At the PBEsol level, YTaAs (I4/mmm) (biaxial ε_∥ = +2.25%, (001) plane) shows a mean atomic volume of 20 Å³/atom.

According to SevenNet-l3i5 (machine-learned potential), MnTl12 (Im-3) has a mean atomic volume of 31 Å³/atom.

At the rSCAN level, ScAuS2 (P3m1) shows a calculated minimum direct energy gap of 1.600 eV.

According to PBEsol, YLuO2H2 (P-4m2) (cell parameters taken from LaYO2H2) (remark: without LO-TO splitting) has a highest-frequency Γ mode without LO–TO splitting of 1009 cm-1.

At the vdW-DF3-opt1 level, LaAu2B2C (I4/mmm) shows a mean atomic volume of 14 Å³/atom.

At the MACE-MPA-0 (machine-learned potential) level, Li2TlAsSe4 (I-42m) shows an elastic constant C44 of 6.92 GPa, a Poisson's ratio (Voigt–Reuss–Hill average) of 0.299, a longitudinal acoustic velocity (polycrystalline average) of 2.299 km s⁻¹, a transverse acoustic velocity v_T in polycrystalline form of 1.230 km s⁻¹ and a θ_D from the mean sound velocity of 136.6 K.

At the r2SCAN level, KY2NbO6 (R3) shows a formation energy of -3.3 eV/atom.

As measured, TaPd2 (Immm) has a volume of 15.36 Å³/atom (diffraction). According to mBEEF, TaPd2 (C2/m) has a mean atomic volume of 15 Å³/atom.

At the PET-OMat-S (machine-learned potential) level, RbCdCl3 (P63/mmc) ((10-10) in-plane biaxial strain of +1.5%, no out-of-plane cell relaxation) shows an E(ε) − E(0) of 1.396 meV/atom and an avg. in-plane stress (+ = tension) of 0.461 GPa.

At the PET-OMat-S (machine-learned potential) level, BaBe2P2 (P-3m1) shows a formation energy of -0.6 eV/atom.

At the PBEsol level, Ag2NaIrH6 (Fm-3m) shows a hole conductivity effective mass (directional harmonic mean) of 0.857 m_0 and a largest normal-mode wavenumber at the simulation cell's Brillouin-zone center of 2334 cm-1.

At the PBEsol level, MgNi2Sb (Fm-3m) shows a formation energy of -0.3 eV/atom.

At the r2SCAN level, NbWMo2Si8 (P4/mmm) shows a mean atomic volume of 14 Å³/atom.

At the LDA level, RuRh3 (I4/mmm) shows a frequency of the lowest Γ-point optical mode (negative values denote imaginary frequencies) of 180.2 cm-1.

At the OFR2 level, Au4SnSiBi4 (Pm) shows an average DOS within approximately ±0.2 eV of the Fermi level of 0.469 states/eV per atom.

At the r2SCAN level, Na2TlNbO4 (I-42m) (biaxial ε_∥ = -2%, (001) plane) shows a lattice parameter a of 5.767 angstrom, a c-axis lattice parameter of 7.933 angstrom, a mass density of 5.126 g/cm³, a mean nearest-neighbour (NN) spacing of 2.080 angstrom, a shortest Na–neighbor distance in the first coordination shell of 2.296 angstrom and a longest Na–X distance (X = first-shell neighbor) of 2.296 angstrom.

At the MACE-MPA-0 (machine-learned potential) level, ZnGaAlS2O2 (C2) (biaxial ε_∥ = -1%, (001) plane) shows a frequency of the lowest Γ-point optical mode (negative values denote imaginary frequencies) of 92.87 cm-1.

According to PBEsol, Al5P4As (I-4) (at 2 GPa) has a mean atomic volume of 21 Å³/atom.

At the HSE06 level, YAuSTe (R-3m) shows a calculated energy gap of 1.8 eV.

According to r²SCAN+SOC, Ni2AuCd (P4/mmm) (-0.5% uniaxial strain along [100]) has an average DOS within approximately ±0.2 eV of the Fermi level of 0.969 states/eV per atom, a mean Fermi speed of 2.801 10⁵ m/s, an E(ε) − E(0) of 0.152 meV/atom and a tension-positive uniaxial stress of -0.366 GPa.

According to PBEsol, HfVW2 (F-43m) has a mean atomic volume of 16 Å³/atom.

According to r²SCAN+rVV10, In4As3P (Cm) has a mean atomic volume of 27 Å³/atom.

According to SevenNet-0 (machine-learned potential), W2MoB2 (P4/mbm) (remark: without LO-TO splitting) has a highest-frequency Γ mode without LO–TO splitting of 584 cm-1.

According to PBEsol, Nb4B2SnO (P-6m2) (remark: without LO-TO splitting) has a highest-frequency Γ mode without LO–TO splitting of 705 cm-1.